First-principles data

A neutral nitrogen vacancy (V$_\text{N}$) in tetragonal Nb$_5$CN$_4$ [#87] (pure-element reservoirs, 30-atom supercell) was studied in r²SCAN (remark: doubtful: it includes the strain energy of another functional's geometry), where its defect formation energy equals 1.3 eV.

Within PBEsol+D3(BJ), a neutral oxygen vacancy (V$_\text{O}$) (next to 2 Li) in orthorhombic LiBiO$_2$ [#25] (+4.5% biaxial strain in the (100) plane of the ordered structure, 32-atom supercell, referenced to the pure elements) (remark: doubtful: it includes the strain energy of another functional's geometry) is found to have a defect formation energy of 4.1 eV.

A neutral nitrogen vacancy (V$_\text{N}$) (next to 4 Hf and 2 Zr) in tetragonal ordered Hf$_{0.5}$Zr$_{0.5}$N [#123] (biaxially strained by +1% in the (001) plane, supercell of 32 atoms, pure-element chemical potentials) was studied in GGA-PBE (remark: doubtful: it includes the strain energy of another functional's geometry), where its defect formation energy equals 3.3 eV.

Within PBE+D3(BJ), a neutral S vacancy (site 4 of 7) in Mo3VS7Se [Cm] (24-atom cell, from the pure elements) is found to have a defect formation energy of 3.4 eV.

Within vdW-DF-cx, a neutral W-on-S antisite in 2H-WS2 [P63/mmc] (24-atom cell, W-rich) (remark: doubtful: it includes the strain energy of another functional's geometry) is found to have a defect formation energy of 5.0 eV.

Within GGA-PBEsol, a neutral selenium vacancy (V$_\text{Se}$) in tetragonal SrSe$_2$ [#140] (24-atom host supercell, Se-rich regime) is found to have a defect formation energy of 0.9 eV.

A neutral sulfur vacancy (V$_\text{S}$) in trigonal ordered MoS$_{0.5}$Se$_{1.5}$ [#156] (pure-element reservoirs, 24-atom supercell) was studied in MACE-MPA-0+D3(BJ) (machine-learned potential), where its defect formation energy equals 3.3 eV.

Within GGA-PBE, a neutral N vacancy (site 5 of 8) in GeSi5N8 [Pm] (28-atom cell, from the pure elements) (remark: doubtful: it includes the strain energy of another functional's geometry) is found to have a defect formation energy of 5.5 eV.

Within MACE-MPA-0 (machine-learned potential), a neutral platinum self-interstitial (Pt$_\text{i}$) in orthorhombic platinum monosilicide (32-atom host supercell, Si-rich regime) is found to have a defect formation energy of 3.3 eV.

Within PET-MAD-S 1.6 (machine-learned potential), neutral antisite lead on the cadmium sublattice (Pb$_\text{Cd}$) in cubic Na$_2$CdPb [#216] (pure-element reservoirs, 32-atom supercell) is found to have a defect formation energy of 0.3 eV.

Within GGA-PBE, a neutral Ti vacancy in HfTiN2 [P4/mmm] (under +2% of biaxial strain in the (001) plane, 32-atom cell, from the pure elements) (remark: doubtful: it includes the strain energy of another functional's geometry) is found to have a defect formation energy of 2.2 eV.

Within PET-OMAD-S (machine-learned potential), a neutral ruthenium vacancy (V$_\text{Ru}$) in CsCl-type SiRu (32-atom host supercell, Si-rich regime) is found to have a defect formation energy of 0.8 eV.

A neutral oxygen vacancy (V$_\text{O}$) (site 1 of 2) in rhombohedral ordered LiTa$_{0.5}$Nb$_{0.5}$O$_3$ [#146] (pure-element reservoirs, 40-atom supercell) was studied in GGA-PBE (remark: doubtful: it includes the strain energy of another functional's geometry), where its defect formation energy equals 6.2 eV.

A neutral indium self-interstitial (In$_\text{i}$) in rhombohedral ordered In$_{0.4}$Ga$_{0.6}$As [#160] (pure-element reservoirs, 30-atom supercell) was studied in PBEsol+D3 (remark: doubtful: it includes the strain energy of another functional's geometry), where its defect formation energy equals 1.6 eV.

Within EAM (force field), a neutral rhenium self-interstitial (Re$_\text{i}$) in hcp rhenium [#194] (pure-element reservoirs, 48-atom supercell) is found to have a defect formation energy of 12.4 eV.

Within GGA-PBE, neutral antisite indium on the gold sublattice (In$_\text{Au}$) (next to 3 Ag, 6 Au and 2 In) in trigonal Au$_3$AgIn [#156] (pure-element reservoirs, 30-atom supercell) (remark: doubtful: it includes the strain energy of another functional's geometry) is found to have a defect formation energy of 0.4 eV.

A neutral oxygen vacancy (V$_\text{O}$) (next to 1 Ti) in tetragonal barium metatitanate (pure-element reservoirs, 30-atom supercell) was studied in revPBE (remark: doubtful: it includes the strain energy of another functional's geometry), where its defect formation energy equals 5.3 eV.

Within r²SCAN, neutral antisite aluminum on the gallium sublattice (Al$_\text{Ga}$) (6-fold site) in monoclinic ordered In$_{0.5}$GaAl$_{0.5}$O$_3$ [#8] (pure-element reservoirs, 30-atom supercell) is found to have a defect formation energy of -3.0 eV.

A neutral indium vacancy (V$_\text{In}$) in orthorhombic indium monoarsenide [#44] (+2.25% biaxial (110) strain, 32-atom supercell, As-rich conditions) was studied in GGA-PBE (remark: doubtful), where its defect formation energy equals 2.8 eV.

A neutral potassium vacancy (V$_\text{K}$) in monoclinic KFeSe$_2$ [#15] (pure-element reservoirs, 32-atom supercell) was studied in RPBE (remark: doubtful: it includes the strain energy of another functional's geometry), where its defect formation energy equals 2.7 eV.

Within GGA-PBEsol, a neutral germanium vacancy (V$_\text{Ge}$) (site 6 of 6) in triclinic ordered Ge$_{0.75}$Si$_{0.25}$ [#2] (32-atom host supercell, Ge-rich regime) (remark: doubtful: it includes the strain energy of another functional's geometry) is found to have a defect formation energy of 2.7 eV.

A neutral aluminum self-interstitial (Al$_\text{i}$) in wurtzite aluminium arsenide (36-atom host supercell, Al-rich regime) was studied in GGA-PBEsol, where its defect formation energy equals 2.8 eV.

A neutral cobalt vacancy (V$_\text{Co}$) (site 1 of 2) in orthorhombic Co$_3$NiSi$_8$ [#47] (pure-element reservoirs, 24-atom supercell) was studied in GGA-PBE, where its defect formation energy equals 2.5 eV.

A neutral silicon vacancy (V$_\text{Si}$) (site 2 of 10) in monoclinic SnGeSi$_{10}$ [#8] (pure-element reservoirs, 36-atom supercell) was studied in PET-OMat-S (machine-learned potential), where its defect formation energy equals 1.8 eV.

A neutral Ag interstitial in rock-salt AgCl [Fm-3m] (32-atom cell, Ag-rich) was studied in PBE+D3 (remark: doubtful: it includes the strain energy of another functional's geometry), where its defect formation energy equals 1.6 eV.

Within GGA-PBEsol, neutral antisite niobium on the tantalum sublattice (Nb$_\text{Ta}$) (site 1 of 2) in orthorhombic ordered Ta$_{0.75}$Nb$_{0.25}$C [#47] (pure-element reservoirs, 32-atom supercell) is found to have a defect formation energy of 0.0 eV.

A neutral oxygen vacancy (V$_\text{O}$) (2-fold site) in tetragonal HfSnSi$_2$O$_8$ [#119] (pure-element reservoirs, 36-atom supercell) was studied in GGA-PBEsol (remark: doubtful), where its defect formation energy equals 5.7 eV.

Within SevenNet-l3i5 (machine-learned potential), neutral antisite aluminum on the scandium sublattice (Al$_\text{Sc}$) in trigonal In$_2$ScAlO$_4$ [#164] (pure-element reservoirs, 32-atom supercell) is found to have a defect formation energy of 1.2 eV.

A neutral S vacancy in a sheet of Ge2SSe (32-atom cell, from the pure elements) was studied in GGA-PBEsol (remark: doubtful), where its defect formation energy equals 2.2 eV.

Within GGA-PBEsol, a neutral phosphorus vacancy (V$_\text{P}$) (4-fold site) in rhombohedral InBP$_2$ [#160] (pure-element reservoirs, 28-atom supercell) is found to have a defect formation energy of -0.4 eV.

A neutral lattice vacancy (V$_\text{Pd}$) in fcc palladium (pure-element reservoirs, 27-atom supercell) was studied in MEAM (force field), where its defect formation energy equals 1.5 eV. Measurements on Pd (Fm-3m) find a vacancy formation energy of 1.85 eV (by positron annihilation).

Within r2SCAN+D3(BJ)-ATM, the neutral hydrogen interstitial (H$_\text{i}$) in monoclinic hafnium(IV) oxide [#14] (24-atom host supercell, O-rich regime) (remark: doubtful: it includes the strain energy of another functional's geometry) is found to have a defect formation energy of 2.7 eV.